Q: What does HSE06@PBE give for neutral antisite Na on the Li sublattice in NaLiNb2O6 (R3, rhombohedral) (40-atom cell)?
A: The computed largest Eg near the Fermi energy is 4.980 eV and the computed E_gap (HOMO-LUMO) is 4.980 eV.

Q: What does DFT (LDA) give for GdCo3B2 (P6/mmm, hexagonal)?
A: The lattice parameter a is 4.931 Å and the lattice constant c is 2.934 Å.
Measurements on it find a = 5.074, c = 3.039 Å (diffraction).